Simulation summary

When ordered Sn0.25Si0.25Ge0.5 [R3m, #160] is calculated with DFT-PBEsol, the volume is 24.7 Å³/atom.
We ran DFT (r2SCAN) on HgZn2AsI3 [Pm, #6] (remark: doubtful) and found that its mean electronic relative permittivity is 5.879 and its long-wavelength refractive index (mean over directions) is 2.425.
We ran DFT (r2SCAN) on hexagonal close-packed titanium and found that its volume is 17.3 Å³/atom. In the lab, it shows a volume of 17.66 Å³/atom (diffraction).
We ran DFT (r2SCAN) on Ta2V2Si4Sb3P [I4mm] and found that its volume is 16.6 Å³/atom.
When ordered Hf0.6Zr0.4S0.2Se1.8 [P3m1, #156] is calculated with rVV10, the lowest optical phonon at the zone centre (negative if imaginary) is 13.06 cm⁻¹.
We ran vdW-DF-cx on Mg3CaH4As4 [P2, #3] and found that its lowest optical phonon at the zone centre (negative if imaginary) is 65.30 cm⁻¹.
We ran DFT (r2SCAN) on SrBa2S3 [P-3m1, #164] and found that its volume is 31.2 Å³/atom.
We ran SOGGA on CaCd3ZnTe5 [R3m] and found that its formation energy is -0.48 eV/atom.
We ran r2SCAN-L on Cr2Sr2OSe2F2 [I4/mmm, #139] (P = 12 GPa) and found that its net magnetic moment is 0.86 μB/atom.
When 4H-carborundum ((10-10)-plane biaxial strain: +3%, cell clamped out of plane) is calculated with MN12-SX, the calculated band gap is 2.95 eV. Measurements on unstrained SiC (4H, P63mc) find a band gap of 3.1 eV (298 K).
When 3R-tantalum disulphide [R3m, #160] ((0001) in-plane biaxial strain of -1%) is calculated with HSE06+D3(BJ), the density of states within about 0.2 eV of the Fermi level is 0.573 states/eV per atom, the mean Fermi velocity is 3.556 10⁵ m/s, the energy relative to the unstrained cell is 3.536 meV/atom and the mean in-plane stress, positive in tension is -3.163 GPa.
When NiZnH3 [Pm-3m, #221] is calculated with PET-OMat-S (machine-learned potential), the volume is 7.3 Å³/atom.
We ran DFT-PBEsol on ordered Ba0.5Sr0.5PtGe3 [Amm2, #38] (ε_[001] = -1.5%, uniaxial) and found that its density of states within about 0.2 eV of the Fermi level is 0.321 states/eV per atom, its energy relative to the unstrained cell is 1.514 meV/atom and its uniaxial stress, positive in tension is -1.600 GPa.
We ran SCAN+rVV10 on Na2Cs2PoTe [Imma, #74] and found that its hole mass (harmonic mean over directions) is 0.888 m_e.
We ran GW (G₀W₀@PBEsol) on 3R-copper indium oxide (ε_[0001] = -0.5%, uniaxial) and found that its calculated band gap is 1.48 eV.
We ran DFT-PBEsol on PtBa2 [R-3m, #166] and found that its density of states within about 0.2 eV of the Fermi level is 0.511 states/eV per atom, its mean Fermi velocity is 4.346 10⁵ m/s, its shear modulus (Hill average) is 7.02 GPa, its Young's modulus (Hill average) is 18.20 GPa, its elastic constant C11 is 36.84 GPa and its elastic constant C12 is 13.69 GPa.